Formula  Space group  experimental value  Theory  Volume [Å³/atom]
K2YSbSe4  #10  -  r²SCAN+rVV10  28.7
PdZn3Al12  #123  -  r2SCAN meta-GGA  15.5
NbFeB  #62  NbFeB (P-62m): volume 11.22 Å³/atom (diffraction)  r2SCAN meta-GGA  11.3
RbNi(CO3)2  #15  -  r²SCAN+U  12.6
IrCuGa2  Cmme  -  r2SCAN meta-GGA  13.6
MgTiNi2Sn2  R3m  -  r2SCAN meta-GGA  18.0
Ag2(NO3)Br  #62  volume 16.09 Å³/atom (diffraction)  r2SCAN meta-GGA  15.9
Nb5Pd2  #139  -  r2SCAN meta-GGA  17.1
TiTcBe4  #216  -  r2SCAN meta-GGA  10.2
antiperovskite Pr3InN  -  volume 25.14 Å³/atom (diffraction)  r²SCAN+rVV10  25.9
CaCu4Al  #65  -  r2SCAN meta-GGA  15.4
Hf2Pd3Pt  #99  -  r2SCAN meta-GGA  16.9
Ni15Cu4Zn  #123  -  r2SCAN meta-GGA  10.8
Nb4Sn2CN  #164  -  r2SCAN meta-GGA  15.8
MnTi4S8  P-3m1  -  r²SCAN+rVV10  18.3
Mo13Cr3  #38  -  r2SCAN meta-GGA  15.1
Mg3Ag4Zn2  #12  -  r2SCAN meta-GGA  17.0
ZrPd8Bi2  #2  -  r2SCAN meta-GGA  17.1
Sn4GeTe4Se  #160  -  r²SCAN+rVV10  30.0
Cs2Ag2SnS4  #132  -  r²SCAN+rVV10  29.2
HfZrRu  #107  -  r2SCAN meta-GGA  18.8
Cs2NbI4F2  #139  -  r²SCAN+rVV10  39.0
Ba8RhPd2Pt  Cmmm  -  r2SCAN meta-GGA  43.6
Na6PtGe2  #166  -  r2SCAN meta-GGA  24.1
Ca2MnPt3Ga4  #115  -  r2SCAN meta-GGA  18.7
Rh2CuGe  Fm-3m  -  r2SCAN meta-GGA  13.1
RbPb2PuBr8  P2/m  -  r²SCAN+rVV10  37.4
LiPbClF2  Cmcm  -  r2SCAN meta-GGA  17.7
Fe2Pt6Au  #12  -  r2SCAN meta-GGA  15.0
Ni2AlSi  #123  -  r2SCAN meta-GGA  11.3
PdPtAu6  #123  -  r2SCAN meta-GGA  16.9
K4NpF10  #87  -  r2SCAN meta-GGA  17.6